ilmenite FeTiO3 in R-3
functional: r2SCAN+U, Reuss's bound at 300 K
bulk modulus B_0: 174 GPa
measured: bulk modulus 170 GPa (ilmenite, 298 K)

ferroelectric lithium niobate
functional: vdW-DF2
cell volume per atom: 11.2 A^3/atom
measured: volume 10.62 Å³/atom (300 K, diffraction)